Computed values

| Crystal | Symmetry | Case | observed | Functional | Remark | Result |
|---|---|---|---|---|---|---|
| Mg<sub>3</sub>Sn<sub>2</sub>O<sub>5</sub> (magnesium tin oxide) | No. 139 | - | - | SevenNet-l3i5 (machine-learned potential) | doubtful: it relaxed to a cell whose proportions differ from the given one's by over 8% | shear modulus (Hill average) 16.09 GPa; Young's modulus (Hill average) 41.48 GPa; elastic constant C11 171.0 GPa; elastic constant C12 4.32 GPa; elastic constant C13 8.93 GPa; elastic constant C33 22.17 GPa |
| TaW<sub>2</sub>S<sub>5</sub>Se | - | nanosheet | - | PBE | - | calculated band gap 0.00 eV |
| Tl<sub>2</sub>TaNbO<sub>6</sub> (thallium tantalum niobium oxide) | No. 123 | - | - | PBEsol | - | shear modulus (Hill average) 104.8 GPa; Young's modulus (Hill average) 267.4 GPa; elastic constant C11 383.2 GPa; elastic constant C12 105.8 GPa; elastic constant C13 105.8 GPa; elastic constant C33 382.6 GPa |
| TaVO<sub>4</sub> (tantalum vanadium oxide) | No. 65 | - | - | PBE | - | magnetic moment 0.33 μB per atom |
| intermetallic Lu<sub>2</sub>VAl<sub>8</sub> | No. 123 | - | - | PBE | - | largest spin moment on one atom 0.160 μB |
| MnTi2O4 | Fd-3m | - | a = 8.6 Å (spinel, powder), density 4.37 g/cm³ (spinel, pycnometry) | PBEsol | - | lattice constant a 8.463 Å; density 4.704 g/cm³; mean distance to the nearest neighbour 1.992 Å; shortest distance from Mn to its first shell of neighbours 1.974 Å; longest distance from Mn to its first shell of neighbours 1.974 Å |
| NiPt7Si8 | Pm | - | - | PBE | - | formation energy -0.65 eV per atom |
| InGa3Al2N6 | Cm | - | - | PBEsol | - | volume 11.7 Å³ per atom |
| Cs2BrI | P4/mmm | - | - | GW (G0W0@LDA) | - | calculated smallest direct gap 6.037 eV |
| In<sub>5</sub>GaAl<sub>2</sub>N<sub>8</sub> (indium gallium aluminum nitride) | No. 8 | biaxial ε<sub>∥</sub> = -2.4%, (001) plane | - | HSE06@PBE | - | calculated smallest direct gap 1.589 eV |
| TiSeTe | No. 187 | lattice parameters set to MoSeTe values | - | rev-vdW-DF2 | - | mean distance to the nearest neighbour 2.658 Å; mean distance from the Ti site to its 6 nearest neighbours 2.658 Å |
| α-titanium nitride bromide | - | ε_[001] = -3%, uniaxial | - | MACE-MPA-0+D3(BJ) (machine-learned potential) | - | energy relative to the unstrained cell 2.366 meV/atom; uniaxial stress, positive in tension -1.472 GPa |
| NbPBr | No. 156 | - | - | PBE+D3(BJ) | - | density 5.641 g/cm³; mean distance to the nearest neighbour 2.543 Å; lattice constant a 3.393 Å; lattice constant c 6.017 Å; mean distance from the P site to its 3 nearest neighbours 2.457 Å |
| indium monotelluride | No. 194 | ε_[11-20] = -0.8%, uniaxial | - | PBE+D3(BJ) | without LO-TO splitting | highest zone-center phonon 203 cm⁻¹ |
| B<sub>3</sub>PAsSb | No. 156 | - | - | LDA | - | volume 14.0 Å³ per atom |
| IrPdNiSi<sub>6</sub> (iridium palladium nickel silicide) | No. 44 | - | - | optB88-vdW | - | volume 15.4 Å³ per atom |
| Hf<sub>5</sub>C<sub>5</sub>O<sub>2</sub> | No. 12 | - | - | MACE-MPA-0 (machine-learned potential) | - | volume 12.1 Å³ per atom |
| rhombohedral LiAgSbNi₃O₈ | No. 160 | - | - | PET-OMat-S (machine-learned potential) | without LO-TO splitting | highest zone-center phonon 624 cm⁻¹ |
| Ti<sub>3</sub>SiO<sub>8</sub> | No. 6 | - | - | r2SCAN | - | mean distance from the Si site to its 5 nearest neighbours 1.737 Å |
| WMoNbO<sub>9</sub> (tungsten molybdenum niobium oxide) | No. 99 | - | - | PBE | doubtful: it includes the strain energy of another functional's geometry | formation energy -2.01 eV per atom |
| cubic perovskite PbSnO3 | Pm-3m | - | PbSnO3 (Fd-3m): volume 15.39 Å³/atom (diffraction) | PBEsol | - | volume 13.4 Å³ per atom |
| nitratine (sodium nitrate) | - | shear strain of +2.25% between the [0001] and [11-20] directions | - | GLLB-SC | - | electron effective mass 4.45 electron masses |
| In2Ga3As5 | Imm2 | - | - | PBE | - | volume 26.0 Å³ per atom |
| AlNbC2 | P63mc | on the lattice of GaNbC2 | - | MACE-MPA-0+D3(BJ) (machine-learned potential) | without LO-TO splitting | highest zone-center phonon 538 cm⁻¹ |
| baddeleyite titanium dioxide | - | biaxial ε<sub>∥</sub> = -0.5%, (010) plane | - | PBEsol | - | energy relative to the unstrained cell 0.633 meV/atom; mean in-plane stress, positive in tension -1.485 GPa |
| ordered NiSi<sub>0.25</sub>Ge<sub>0.75</sub> | No. 11 | biaxial ε<sub>∥</sub> = -0.8%, (010) plane | - | LDA | - | density of states within about 0.4 eV of the Fermi level 0.283 states/eV per atom; energy relative to the unstrained cell 0.990 meV/atom; mean in-plane stress, positive in tension -1.425 GPa |
| intermetallic Fe<sub>2</sub>Pd<sub>3</sub>Ag<sub>3</sub> | No. 99 | - | - | SevenNet-l3i5 (machine-learned potential) | - | volume 15.5 Å³ per atom |
| Ba<sub>2</sub>SrTi<sub>3</sub>O<sub>9</sub> (barium strontium titanium oxide) | No. 6 | - | - | PET-MAD-S 1.6 (machine-learned potential) | - | volume 12.6 Å³ per atom |
| ordered Sn<sub>0.5</sub>Ge<sub>0.25</sub>Si<sub>0.25</sub> | No. 156 | +1.5% biaxial strain in (0001), no Poisson relaxation | - | PBE | - | lowest optical phonon at the zone centre (negative if imaginary) 40.68 cm⁻¹ |
| akimotoite (magnesium metasilicate) | No. 148 | - | density 3.8 g/cm³ (ilmenite, 298 K), a = 4.728, c = 13.559 Å (ilmenite type) | LDA | - | density 3.893 g/cm³; mean distance to the nearest neighbour 1.800 Å; lattice constant a 4.701 Å; lattice constant c 13.43 Å; mean distance from the Si site to its 6 nearest neighbours 1.787 Å |
| ScInGa<sub>2</sub>O<sub>6</sub> (scandium indium gallium oxide) | No. 146 | - | - | PBEsol | doubtful | hole mass (harmonic mean over directions) 1.905 m_e |
| MgLu<sub>2</sub>O<sub>4</sub> (magnesium lutetium oxide) | No. 139 | - | - | revPBE+D3(BJ) | - | calculated smallest direct gap 3.580 eV |